At the rev-vdW-DF2 level, PbVO2(SeO3)F (Pbca) shows a volume of 14 Å³/atom. In the lab, PbVO2(SeO3)F (Pbca) shows a volume of 14.46 Å³/atom (293 K, diffraction).
According to vdW-DF2, Ca4GdO(BO3)3 (Cm) has a volume of 13 Å³/atom. In experiments on it, the volume is 12.49 Å³/atom (diffraction).
According to r2SCAN0, Cs2Hg3I8 (Cm) has an E_form of -0.9 eV per atom.
At the BLYP level, YCu (Pm-3m) shows a cell length a of 3.527 Å. When it is measured, a = 3.477 Å (300 K).